Within PBE, the Ag-Cu-Sn compound AgCu2Sn (space group Pmm2, no. 25) is found to have a density of states within about 0.4 eV of the Fermi energy of 0.268 states/eV per atom.

The V_Se⁰ defect in a sheet of tungsten(IV) selenide (36-atom cell) was studied in PBE, where its thickness excluding van der Waals radii equals 3.543 Å, its mean radial displacement of the defect's first coordination shell (positive outward) equals -0.054 Å and its maximum host-atom displacement equals 0.158 Å.

Ti2N2O (010) (space group Cmc21, no. 36) (6.0 Å film) was studied in MACE-MPA-0 (machine-learned potential), where its surface energy γ equals 1.24 J m⁻².

GaBP2 (space group R3m, no. 160) was studied in LDA, where its cell volume per atom equals 15.3 Å³ per atom.

Within PBEsol, tantalum niobium phosphide (TaNbP2) (space group Pc, no. 7) is found to have a density ρ of 8.981 g/cm^3, an average nearest-neighbor distance of 2.514 Å, a cell length a of 4.690 Å, a unit-cell parameter b of 4.690 Å, a cell length c of 6.113 Å and an angle β between the conventional lattice vectors a and c of 112.6 degrees.

The V_Al⁰ defect (site 2 of 2) in gallium aluminum arsenide (Ga3Al2As5) (space group R3m, no. 160) (40-atom cell, from the pure elements) was studied in r2SCAN (remark: doubtful: it includes the strain energy of another functional's geometry), where its defect formation enthalpy ΔHf equals 4.41 eV.

GaAlB2N4 (space group P3m1) was studied in PBE, where its cell length a equals 2.886 Å, its cell length c equals 9.505 Å, its density ρ equals 4.224 g/cm^3, its average nearest-neighbor distance equals 1.655 Å and its shortest nearest-neighbor distance equals 1.513 Å.

The Se_S defect (site 2 of 4) in zirconium tin sulfide (ZrSnS4) (space group P-3m1, no. 164) (1 in 24) was studied in PBE+D3(BJ), where its computed largest spacing between adjacent energy levels near the Fermi level equals 0.812 eV and its computed energy separation between the highest filled and lowest empty states equals 0.812 eV.

Within PBE, a (100)-cut slab of Nb-Mo compound NbMo5 (about 8 Å thick ({111} on the underlying cubic axes), with Re for the outermost Mo) (remark: doubtful: the average over energy may be far from the value at the Fermi level itself, and can even change the other way) is found to have a density of states within about 0.2 eV of the Fermi energy of 0.816 states/eV per atom.

Within HSE06@PBE, a (010)-cut slab of K2Au2GeSe4 (about 10 Å thick (on the ordered crystal's own axes), with Te for the outermost Se) is found to have a computed energy band gap of 2.01 eV.

Within PBE, CoAs (space group Pnma) is found to have a density of states within about 0.4 eV of the Fermi energy of 0.578 states/eV per atom, a spin polarisation of the electronic states near the Fermi level of 8.39 % and a largest local spin magnetic moment μ_spin of 0.262 Bohr magnetons.

A (11-20)-oriented surface of Ru-Cu-Al compound RuCuAl4 (space group R-3m, no. 166) (8.2 Å film) was studied in PBEsol, where its average nearest-neighbor distance equals 2.458 Å, its film thickness (nucleus to nucleus) equals 6.238 Å and its shortest nearest-neighbor distance equals 2.416 Å.

Within HSE06, an ultrathin sheet of Sn2SSe3 (space group P-3m1, no. 164) (2 layers) is found to have a computed smallest direct gap of 1.501 eV.

An ultrathin sheet of hafnium(IV) telluride (space group P63mc, no. 186) (3 layers) was studied in PBE+D3(BJ), where its density of states within about 0.2 eV of the Fermi energy equals 0.288 states/eV per atom.

YSc2InAlN5 (space group Imm2, no. 44) was studied in r2SCAN, where its density ρ equals 5.505 g/cm^3, its average nearest-neighbor distance equals 2.203 Å, its cell length a equals 3.180 Å, its unit-cell parameter b equals 4.615 Å, its cell length c equals 16.06 Å and its average distance between Sc and its 6 nearest neighbours equals 2.253 Å.

rhombohedral LaAlO3 (space group R-3c) was studied in r2SCAN+D3(BJ)-ATM, where its computed smallest direct gap equals 4.427 eV. In the lab, LaAlO3 (R-3c) shows a band gap of 5.6 eV (single crystal, optical measurement).

InGaSeTe (space group Pm, no. 6) was studied in PBE+D3(BJ), where its average distance between Ga and its 4 nearest neighbours equals 2.596 Å.

Within PBEsol, scandium aluminum nitride (ScAlN2) (space group I41/amd, no. 141) is found to have a ΔEf of -1.62 eV atom⁻¹.

Within PBEsol, a (111) film of La2MnGa6 (about 10 Å thick (on the ordered crystal's own axes), with Cd for the outermost Ga) is found to have a density of states within about 0.2 eV of the Fermi energy of 0.983 states/eV per atom, a spin polarisation of the electronic states near the Fermi level of -2.34 % and a largest local spin magnetic moment μ_spin of 3.054 Bohr magnetons.

Within HSE06, lanthanum yttriate (001) (space group C2/m, no. 12) (17.2 Å film) is found to have an E_vac − E_CBM of 1.11 eV.

A neutral O interstitial in PdAu (space group R-3m) (32-atom cell, Pd-rich) was studied in PBE+rVV10L (remark: doubtful: it includes the strain energy of another functional's geometry), where its defect formation enthalpy ΔHf equals 0.85 eV.

The (11-20) surface of PtTe (space group R-3m) (7.9 Å film) was studied in PBE, where its electron work function equals 4.79 eV.

Within r2SCAN, a (110) film of Cu (about 11 Å thick) is found to have a density of states within about 0.2 eV of the Fermi energy of 0.275 states/eV per atom.

B2 caesium bromide was studied in PBEsol, where its cell length a equals 4.247 Å, its density ρ equals 4.614 g/cm^3, its average nearest-neighbor distance equals 3.678 Å and its shortest nearest-neighbor distance equals 3.678 Å. Experimentally, it has a = 4.296 Å (CsCl type) and a density of 4.44 g/cm³ (CsCl type, 293 K).